D022-TiGa3, -3% uniaxial strain along [110]
functional: DFT (PBE)
theoretical E_gap: 0.0 eV
experimental value: unstrained TiGa3 (tetragonal, I4/mmm): band gap 0 eV (a metal, no gap)

zinc-blende AlP (F-43m), -0.8% biaxial strain in the (111) plane
functional: GW (G0W0 from PBE)
theoretical E_gap: 2.3 eV
experimental value: unstrained AlP (F-43m): band gap 2.45 eV (300 K)

HfSSe (R3m)
functional: PBE0@PBE
theoretical E_gap: 1.7 eV

Al5BN6 (P3m1)
functional: HSEsol
theoretical E_gap: 5.5 eV

Hf2ZrNb2N5 (R-3m)
functional: DFT (r2SCAN)
theoretical E_gap: 0.0 eV

Li2SbOF5 (P3_1), -0.8% biaxial strain in the (0001) plane
functional: HSE06@PBE
theoretical E_gap: 4.5 eV

TiO2 (P42/nmc), on the lattice of HfO2
functional: DFT (LDA)
theoretical E_gap: 1.7 eV
experimental value: unstrained TiO2 (anatase, I41/amd): band gap 3.2 eV (bulk value)

CuBiOTe (P4/nmm)
functional: RPBE
theoretical E_gap: 0.0 eV
experimental value: band gap 0.4 eV (optical measurement)

Mg3HgO4 (Cmmm), -2.25% biaxial strain in the (100) plane
functional: HSE06@PBE
theoretical E_gap: 2.3 eV

ordered NbW0.5Mo0.5Se4 (Pmm2), -2.25% uniaxial strain along [001], other dimensions held
functional: GFN1-xTB (tight binding)
theoretical E_gap: 0.0 eV

TiSn2S5Se (P3m1), +2.25% uniaxial strain along [0001]
functional: HSEsol
remark: doubtful: the step to a band edge, which was taken from another method's bands, may not hold here
theoretical E_gap: 0.6 eV

CoFe (Cmmm), +3% uniaxial strain along [100]
functional: DFT (PBEsol)
theoretical E_gap: 0.0 eV
experimental value: unstrained CoFe (phase not stated): band gap 0 eV (metallic, no gap)